First-principles data

HSE gives PdGe2 (Cmce) (uniaxial strain ε = +4.5% along [001]) a theoretical band gap of 0.0 eV. In the lab, unstrained TaP (I41md) shows a band gap of 0 eV (metallic, no gap). HISS predicts that TaP (I4_1md) ((100) plane strained biaxially by -3%) has a theoretical band gap of 0.0 eV. r²SCAN gives Os5Sn2Si (I4/mmm) a theoretical band gap of 0.0 eV. B1WC gives PbCd2ZnSe4 (Cm) a theoretical band gap of 1.2 eV. GGA-PBEsol gives MgLaYO4 (Aem2) a theoretical band gap of 3.8 eV. HSE gives Ca3Y (P4/nmm) a theoretical band gap of 0.0 eV. HSE predicts that SrNiRuGe2 (I-4m2) ((100) plane strained biaxially by +1.6%) has a theoretical band gap of 0.0 eV. r2SCAN+D3(BJ)-ATM predicts that YCu2Sn2 (P4/nmm) (+1% biaxial strain in the (001) plane) has a theoretical band gap of 0.0 eV. HSE gives Sr2Cu2Al (R-3m) ((0001) plane strained biaxially by -2.4%) a theoretical band gap of 0.0 eV. As measured, SrMnO3 (4H hexagonal perovskite, P63/mmc) has a band gap of 2.5 eV (film, UV-Vis transmission). HISS predicts that SrMnO3 (R-3c) (remark: not the ground state; doubtful) has a theoretical band gap of 1.2 eV. WC gives CaSnSeO6 (P312) a theoretical band gap of 2.4 eV. GLLB-SC gives KAgPtF6 (P312) a theoretical band gap of 4.0 eV. HSE gives SbBi3 (Im-3m) a theoretical band gap of 0.0 eV. In experiments on InN (wurtzite, P63mc), the band gap is 0.7 eV (298 K, approximate). HSE gives rock salt InN (Fm-3m) a theoretical band gap of 0.9 eV. Experimentally, unstrained SiC (3C) has a band gap of 2.3 eV (indirect; same value listed for 0 K and room temperature). HSE gives 21H-SiC ((0001) plane strained biaxially by +3%) a theoretical band gap of 2.3 eV. evGW@r2SCAN predicts that La4Y3AlO12 (P-1) ((100) plane strained biaxially by -1.2%) has a theoretical band gap of 8.2 eV. DFT-LDA predicts that Ag8Zr (I4/mmm) has a theoretical band gap of 0.0 eV. GGA-PBEsol gives Si2GeO6 (C2) a theoretical band gap of 4.7 eV. HLE16 gives HgInAsSe (R3m) (+3.38% shear strain between [1-100] and [11-20]) (remark: doubtful: so small a gap may close between the k-points) a theoretical band gap of 0.1 eV. WC gives FeRhCo2 (P4/mmm) a theoretical band gap of 0.0 eV. DD-RSH-CAM gives Cs2SrTe2O8 (R-3m) (on the lattice of Cs2SrSe2O8) a theoretical band gap of 7.0 eV. DFT-LDA gives Mo3SSe5 (Cm) ((001) plane strained biaxially by +0.75%) a theoretical band gap of 0.9 eV. GGA-PBEsol predicts that Cu2SnBi (P3m1) has a theoretical band gap of 0.0 eV. HSE predicts that La4Zn4Al3In (Pm) (-2.25% uniaxial strain along [100]) has a theoretical band gap of 0.0 eV. When YTaO4 (P2/c) is measured, the optical gap is 5.1 eV (at an unstated temperature, from absorption and luminescence, on a powder). HSE06@PBE predicts that M'-YTaO4 (P2/c) has a theoretical band gap of 6.0 eV. HSE predicts that BaRhSbO6 (P-31c) (in the BaRhBiO6 lattice) has a theoretical band gap of 1.6 eV. HSE gives LiRhSi2 (P4/nmm) a theoretical band gap of 0.0 eV. HSEsol predicts that ordered HgSe0.125Te0.875 (Pmm2) ((001) plane strained biaxially by +2.4%) has a theoretical band gap of 0.0 eV. r2SCAN+D4 predicts that In6AlPSb6 (Imm2) (remark: doubtful: the gap is so narrow that the bands may be crossed or inverted) has a theoretical band gap of 0.1 eV. BEEF-vdW gives GeSi2 (P-3m1) (+2.4% biaxial strain in the (0001) plane, other dimensions held) a theoretical band gap of 0.3 eV. HSE gives PtNiAl2 (I-4m2) a theoretical band gap of 0.0 eV. HSE gives Sr6ZnGa (Cmmm) a theoretical band gap of 0.0 eV.